First-principles data

Mg5ScPd3Zn3 (space group Imm2) by DFT-PBEsol => cell volume per atom 16.5 Å³ per atom
β-tin (space group I41/amd), -1.2% uniaxial strain parallel to [100] by GFN1-xTB (tight binding) (remark: doubtful) => cell volume per atom 23.2 Å³ per atom [measured: unstrained Sn (I41/amd): volume 27.05 Å³/atom (diffraction)]
HfNb2AlC4 (space group Pmmm) by DFT-r2SCAN => cell volume per atom 11.2 Å³ per atom
indium antimonide-I, biaxially strained by +3% in the (111) plane by DFT-r2SCAN => cell volume per atom 36.7 Å³ per atom [measured: unstrained InSb (F-43m): volume 33.85 Å³/atom (diffraction)]